Calculated properties

r2SCAN gives monoclinic C6 Mo1 Ta4 V1 [C2/m] a unit-cell parameter a of 10.34 angstrom, a lattice parameter b of 3.111 angstrom, a cell parameter along the c axis of 8.814 angstrom, a mass per unit volume of 12.21 g/cm3, an avg. NN distance rNN of 2.184 angstrom and a lattice parameter β (conventional cell) of 115.2 degrees.
r2SCAN predicts that orthorhombic B2 Fe5 Hf1 [Immm] has a unit-cell parameter a of 3.186 angstrom, a lattice parameter b of 6.573 angstrom and a cell parameter along the c axis of 8.436 angstrom.
r2SCAN predicts that Ge_Sb in hexagonal Ru1 Sb3 Zr5 [P63/mcm] (1-in-12 replacement) has a unit-cell parameter a of 8.649 angstrom, a cell parameter along the c axis of 5.864 angstrom, an average of the 13 shortest interatomic distances from the doping site of 3.156 angstrom and a change in cell volume per atom of -0.879 %.
r2SCAN gives Ga_Al (site 3 of 4) in trigonal Al4 Mo3 N4 Ti5 [P3m1] (8.33% Ga substitution) a unit-cell parameter a of 2.973 angstrom, a cell parameter along the c axis of 27.13 angstrom, an average of the 12 shortest interatomic distances from the doping site of 2.871 angstrom and a change in cell volume per atom of 0.008 %.
r2SCAN predicts that Hg substituting for Ag in Mg4PdAg2 [R-3m] (1 in 8) has a unit-cell parameter a of 4.578 angstrom, a cell parameter along the c axis of 22.26 angstrom, an average of the 11 shortest interatomic distances from the doping site of 2.943 angstrom and a change in cell volume per atom of 0.711 %.
HSE06 predicts that V substituting for Ti in tetragonal PbTiO3 [P4mm] (8.33% V) has a unit-cell parameter a of 3.803 angstrom, a cell parameter along the c axis of 4.709 angstrom, an average of the 5 shortest interatomic distances from the doping site of 1.901 angstrom and a change in cell volume per atom of 0.345 %.
r2SCAN predicts that triclinic In2 P1 Sr8 [P-1] has a unit-cell parameter a of 4.431 angstrom, a lattice parameter b of 9.197 angstrom and a cell parameter along the c axis of 12.50 angstrom.
PBEsol predicts that Sc4FeAl3 [P4/mmm] has a unit-cell parameter a of 3.206 angstrom, a cell parameter along the c axis of 13.77 angstrom, a mass per unit volume of 3.714 g/cm3, an avg. NN distance rNN of 2.821 angstrom and a min. internuclear distance of 2.685 angstrom.
PBEsol predicts that S_P (site 1 of 4) in triclinic Cr1 P4 Si4 [P1] (1-in-16 replacement) has a unit-cell parameter a of 4.924 angstrom, a lattice parameter b of 5.588 angstrom, a cell parameter along the c axis of 6.146 angstrom, an average of the 4 shortest interatomic distances from the doping site of 2.329 angstrom and a change in cell volume per atom of -0.603 %.
r2SCAN predicts that Mn substituting for Ni (4-fold site) in Y2RuNi3Si4 [P-4m2] (1 in 12) has a unit-cell parameter a of 3.954 angstrom, a cell parameter along the c axis of 9.673 angstrom, an average of the 4 shortest interatomic distances from the doping site of 2.431 angstrom and a change in cell volume per atom of 0.668 %.
r2SCAN predicts that S substituting for P in La3Rh9P2 [P-3m1] (1 in 4) has a unit-cell parameter a of 6.162 angstrom, a cell parameter along the c axis of 7.398 angstrom, an average of the 6 shortest interatomic distances from the doping site of 2.266 angstrom and a change in cell volume per atom of 0.042 %.
r2SCAN predicts that orthorhombic ordered Si1.5Ge0.5C [Pmn21] has a unit-cell parameter a of 3.121 angstrom, a lattice parameter b of 10.79 angstrom, a cell parameter along the c axis of 4.567 angstrom, a mass per unit volume of 3.904 g/cm3, an avg. NN distance rNN of 1.977 angstrom and a min. internuclear distance of 1.890 angstrom.
Experimentally, CaZnSi2O6 (C2/c) has a = 9.803, c = 5.243 Å (powder X-ray diffraction, on the paper's own axes). r2SCAN predicts that CaZnSi2O6 clinopyroxene has a unit-cell parameter a of 9.814 angstrom, a lattice parameter b of 8.948 angstrom and a cell parameter along the c axis of 5.255 angstrom.
PBEsol predicts that Au substituting for Cu in Ba2CuBiO6 [I4/mmm] (1 in 4) has a unit-cell parameter a of 5.918 angstrom, a cell parameter along the c axis of 8.110 angstrom, an average of the 6 shortest interatomic distances from the doping site of 2.020 angstrom and a change in cell volume per atom of 3.272 %.
r2SCAN predicts that tetragonal Ge2 Hf2 Pd1 [P4/mbm] has a unit-cell parameter a of 6.597 angstrom, a cell parameter along the c axis of 3.995 angstrom, a mass per unit volume of 11.62 g/cm3, an avg. NN distance rNN of 2.579 angstrom and a min. internuclear distance of 2.458 angstrom.
r2SCAN gives tetragonal Al2 Ir1 O6 [P42/mnm] a unit-cell parameter a of 4.399 angstrom and a cell parameter along the c axis of 8.800 angstrom.